Simulation summary

In the lab, CdMoTeO6 (P-421m) shows a band gap of 3.59 eV (tetragonal). With mTASK, we obtain for CdMoTeO6 (P-421m) (on the r2SCAN+rVV10 structure) a calculated band-gap energy of 3.98 eV.
In experiments on SnSe (Pnma), the band gap is 0.9 eV (Pnma, indirect). With G0W0 from r2SCAN, we obtain for orthorhombic stannous selenide (Pnma) (on the r2SCAN+rVV10 structure) a calculated band-gap energy of 1.28 eV.
In the lab, InGaO3 (β-Ga2O3 type, C2/m) shows a band gap of 3.3 eV (approximate). With vdW-DF2, we obtain for hexagonal InGaO3 (P63/mmc) a calculated band-gap energy of 0.93 eV.
In experiments on AgBiP2S6 (P-1), the band gap is 1.7 eV (powder, 295 K, diffuse reflectance). With G0W0 from r2SCAN, plus r2SCAN's shift by spin-orbit coupling, we obtain for AgBiP2S6 (P-1) (on the r2SCAN+rVV10 structure) a calculated band-gap energy of 1.74 eV.
When K2EuGeSe5 (P21/c) is measured, the band gap is 1.84 eV (monoclinic). With r2SCANh, we obtain for K2EuGeSe5 (P21/c) (on the r2SCAN+rVV10 structure) a calculated band-gap energy of 1.07 eV.
Experiment gives CsPb2Br5 (I4/mcm) an optical gap of 3.4 eV (tetragonal layered, single crystal, UV-vis absorption). With r2SCAN+rVV10, we obtain for tetragonal CsPb2Br5 a calculated band-gap energy of 3.40 eV.
Experiment gives RbTiO(PO4) (Pna21) an optical gap of 3.44 eV (along a, polarized transmission). With MS2, we obtain for KTP-type RTP a calculated band-gap energy of 3.48 eV.
In the lab, CdCl2 (R-3m) shows a band gap of 6.4 eV (single crystal, near-normal-incidence reflectance). With LC-ωPBE, we obtain for cadmium dichloride (CdCl2) (R-3m) (on the r2SCAN+rVV10 structure) a calculated band-gap energy of 10.34 eV.
As measured, Bi4O3(BO3)2 (P21/c) has a band gap of 3.02 eV. Calculations on Bi4O3(BO3)2 (P21/c) with r2SCANh yield a calculated band-gap energy of 3.99 eV.
As measured, NaH3Se2O6 (P21/c) has an optical gap of 4.9 eV (single crystal, 298 K, approximate value, optical absorption edge). With revTPSS, we obtain for sodium trihydrogen selenite (NaH3Se2O6) (P21/c) a calculated band-gap energy of 4.42 eV.
With r2SCAN+D4, we obtain for BaY2ZnO5 (Pnma) a calculated band-gap energy of 3.67 eV.
In the lab, CsCuZrS3 (Cmcm) shows a band gap of 1.42 eV (diffuse reflectance). Calculations on CsCuZrS3 (Cmcm) (on the r2SCAN structure) with r2SCAN0 yield a calculated band-gap energy of 2.39 eV.